Computed values

[DFT-r2SCAN] ScAu4 (I4/m), uniaxial strain ε = +1.6% along [110]: theoretical band-gap energy = 0.00 eV
[DFT (LDA)] Ti2WMoS2Se6 (Pmm2), -1% biaxial strain in the (010) plane: theoretical band-gap energy = 0.00 eV
[HISS] VNi6Bi (P4/mmm), -3% isotropic strain within the (001) plane: theoretical band-gap energy = 0.00 eV
[DFT-HSE06] AlSi5Mo2Ru4 (I4/mmm): theoretical band-gap energy = 0.00 eV
[PBEsol+U] barium manganate(V) (Ba3Mn2O8) (R-3m): theoretical band-gap energy = 1.72 eV
[DFT-HSE06] MgScCu (P-62m), in the unit cell of MgScRh: theoretical band-gap energy = 0.00 eV
[DFT-HSE06] MgZr2 (C2/m): theoretical band-gap energy = 0.00 eV
[DFT-HSE06] rubidium hexabromotitanate(IV) (Rb2TiBr6) (I4/m), in the unit cell of Rb2ZrBr6: theoretical band-gap energy = 2.68 eV
[DFT-HSE06] Na2TaSBr5 (I4mm): theoretical band-gap energy = 2.61 eV
[LAK] Sr2NiP (Amm2), on the lattice of Ca2NiP: theoretical band-gap energy = 0.00 eV
[DD-r2SCANH] ZnAl2GeO6 (R3), in the unit cell of ZnAl2SnO6: theoretical band-gap energy = 6.35 eV
[DFT-PBEsol] IrSbTe (Pca21): theoretical band-gap energy = 0.45 eV
[DFT-HSE06] nickel tantalate (NiTa2O6) (C2/m): theoretical band-gap energy = 4.48 eV
[ωB97X] K4SiGeAs4 (I222): theoretical band-gap energy = 5.78 eV
[DFT-r2SCAN] CdIn2SiO6 (R3): theoretical band-gap energy = 2.02 eV
[DFT-PBEsol] ScVO4 (P2/c): theoretical band-gap energy = 1.81 eV [measured: ScVO4 (I41/amd): optical gap 3.49 eV (77 K, lowest band of the luminescence excitation spectrum)]
[RS-DDH] Cu3In3SiSe8 (P-4), in the unit cell of Cu3Ga3SiSe8: theoretical band-gap energy = 1.51 eV
[vdW-DF3-opt1] LaIrH6 (R-3m), +2.4% equibiaxial strain in (11-20), other strain components zero: theoretical band-gap energy = 2.33 eV
[DFT-PBEsol] Mg3Zn3S2Se4 (Cm), in the unit cell of Cd3Zn3S2Se4: theoretical band-gap energy = 1.72 eV
[r2SCAN+D3(BJ)] RhAgCu2 (Fm-3m): theoretical band-gap energy = 0.00 eV
[mBJ+SOC] chalcopyrite BeGeN2: theoretical band-gap energy = 4.70 eV [measured: BeGeN2 (Pmc21): band gap 4.9 eV (powder, diffuse reflectance)]
[DFT (LDA)] Au3TaS4 (P-43m): theoretical band-gap energy = 0.36 eV
[DD-r2SCANH] aluminum nitride (AlN), -2.4% equibiaxial strain in (11-20), other strain components zero: theoretical band-gap energy = 6.99 eV [measured: unstrained AlN (P63mc): band gap 6.1 eV]
[DFT-HSE06] Pt2Pd3 (I4/mmm), +1.5% isotropic strain within the (110) plane: theoretical band-gap energy = 0.00 eV
[DD-r2SCANH] Rb2PdF6 (P-3m1), in the unit cell of K2PdF6: theoretical band-gap energy = 7.09 eV
[DD-PBE0] ZnGa2SeSTe2 (P1), -2% biaxial strain in the (100) plane: theoretical band-gap energy = 2.05 eV
[DFT-HSE06] V2NiSi2 (P4/mbm), on the lattice of Ti2NiSi2: theoretical band-gap energy = 0.00 eV
[DFT-r2SCAN] TaNiAl (Imma): theoretical band-gap energy = 0.00 eV
[DFT-HSE06] wurtzite indium(III) arsenide (P63mc), uniaxial strain ε = -1.6% along [0001]: theoretical band-gap energy = 0.53 eV [measured: InAs (wurtzite, P63mc): band gap 0.48 eV (nanostructure, 10 K, polarized photocurrent spectroscopy)]
[M11] AlAs (P42/mnm), -1.2% uniaxial strain along [110]: theoretical band-gap energy = 6.06 eV [measured: unstrained AlAs (F-43m): band gap 2.16 eV (298 K)]
[r2SCAN+SOC] ScRu2Ga (Fm-3m), on the lattice of ScCu2Ga: theoretical band-gap energy = 0.00 eV
[DFT (LDA)] AgAuIn2Te4 (Fmm2): theoretical band-gap energy = 0.80 eV